Calculations on L12 Ni3Co (space group Pm-3m) (+1.6% biaxial strain in the (001) plane) with MEAM (force field) yield a volume of 11 A^3/atom.

With r2SCAN, we obtain for Mg3Ge2CN6 (space group C2/m) a volume of 12 A^3/atom.

Calculations on TaTiSi2C4 (space group P3m1) with SG4 yield a volume of 12 A^3/atom.

Measurements on CaV2O4 (Pnma) find a volume of 10.54 Å³/atom (diffraction). With PBEsol, we obtain for CaV2O4 (space group Fd-3m) a volume of 12 A^3/atom.